Task: estimate the DFT-PBEsol result for UCo2B2 in I4/mmm, #139.
Answer: bulk modulus B0 244 GPa

Q: What does DFT (r2SCAN) give for SrW4Re2N9 in Amm2, #38?
A: The bulk modulus B0 is 188 GPa.

Task: estimate the DFT (r2SCAN) result for Hf5Ta2N10 in C2/m, #12.
Answer: bulk modulus B0 142 GPa

Q: What does DFT (r2SCAN) give for MgHf2TaN4 in P4/mmm, #123?
A: The bulk modulus B0 is 276 GPa.

In the lab, FeWO4 (P2/c) shows a bulk modulus of 136 GPa (powder, high-pressure XRD to 20 GPa).
Q: What does r2SCAN+U give for FeWO4 (ferrous tungstate) in P-1, #2?
A: The bulk modulus B0 is 151 GPa.

Task: estimate the r2SCAN+rVV10 result for Li2Ag4Ca3Mg3F18 in P4/mmm.
Answer: bulk modulus B0 87 GPa

Q: What does DFT (r2SCAN) give for K2(NO2)(NO3) in P1, #1?
A: The bulk modulus B0 is 16 GPa.

Task: estimate the DFT (r2SCAN) result for HfZr3O8 in P-42m.
Answer: bulk modulus B0 190 GPa

Q: What does DFT (r2SCAN) give for V6Ni20ZnGa in P21/m, #11?
A: The bulk modulus B0 is 222 GPa.

Task: estimate the DFT (r2SCAN) result for BaCuAl3Si3O12 in P-3.
Answer: bulk modulus B0 86 GPa

Task: estimate the DFT (r2SCAN) result for CoNi12Ga2Sb in P4/mmm, #123.
Answer: bulk modulus B0 201 GPa

When CaCu2Si2 (I4/mmm) is measured, the bulk modulus is 93 GPa.
Task: estimate the DFT (r2SCAN) result for CaCu2Si2 in I4/mmm.
Answer: bulk modulus B0 101 GPa

Task: estimate the DFT (r2SCAN) result for RbLa5O5Te3 in P4/nmm, #129.
Answer: bulk modulus B0 48 GPa

Task: estimate the DFT (r2SCAN) result for BaSrCuSF3 in P4/nmm, #129.
Answer: bulk modulus B0 70 GPa

Q: What does r2SCAN+rVV10 give for Y2S3 (diyttrium trisulfide) in Pnma, #62?
A: The bulk modulus B0 is 87 GPa.

Q: What does DFT (r2SCAN) give for Mn3CuAl3Si in Amm2, #38?
A: The bulk modulus B0 is 109 GPa.

Task: estimate the DFT (r2SCAN) result for UZr2C3 in Fddd, #70.
Answer: bulk modulus B0 225 GPa

Q: What does r2SCAN+rVV10 give for AlSiS3 in R-3, #148?
A: The bulk modulus B0 is 44 GPa.

Q: What does DFT (r2SCAN) give for La3NdSi4O5N6 in P213, #198?
A: The bulk modulus B0 is 129 GPa.

Task: estimate the DFT (r2SCAN) result for BaLa2Cu2N3 in I4/mmm, #139.
Answer: bulk modulus B0 93 GPa

Q: What does DFT (r2SCAN) give for Hf7Ta2C4N5 in Fm-3m, #225?
A: The bulk modulus B0 is 278 GPa.

Task: estimate the DFT (r2SCAN) result for LaYPd5Si2 in P4/mmm.
Answer: bulk modulus B0 130 GPa

Task: estimate the r2SCAN+U result for NiThO3 in Pnma, #62.
Answer: bulk modulus B0 178 GPa

Q: What does DFT (r2SCAN) give for Na5InO4 in Pmmn?
A: The bulk modulus B0 is 56 GPa.

Task: estimate the DFT (r2SCAN) result for LaGaTe2 in P21/m.
Answer: bulk modulus B0 47 GPa

Q: What does DFT (r2SCAN) give for Ba4Ca8H21F3 in P-62m?
A: The bulk modulus B0 is 46 GPa.

Task: estimate the r2SCAN+rVV10 result for RbAc4Sb3S2 in R3m.
Answer: bulk modulus B0 41 GPa

Task: estimate the DFT (r2SCAN) result for FeAsSe in P21/c.
Answer: bulk modulus B0 136 GPa

Q: What does DFT (r2SCAN) give for Zr19Te20 in Pm, #6?
A: The bulk modulus B0 is 91 GPa.

Task: estimate the DFT (r2SCAN) result for ThPt3 in P63/mmc.
Answer: bulk modulus B0 188 GPa

Task: estimate the r2SCAN+rVV10 result for NaYMgGe2Se6 in P312.
Answer: bulk modulus B0 28 GPa

Q: What does DFT (r2SCAN) give for YNi3B2 in P6/mmm, #191?
A: The bulk modulus B0 is 201 GPa.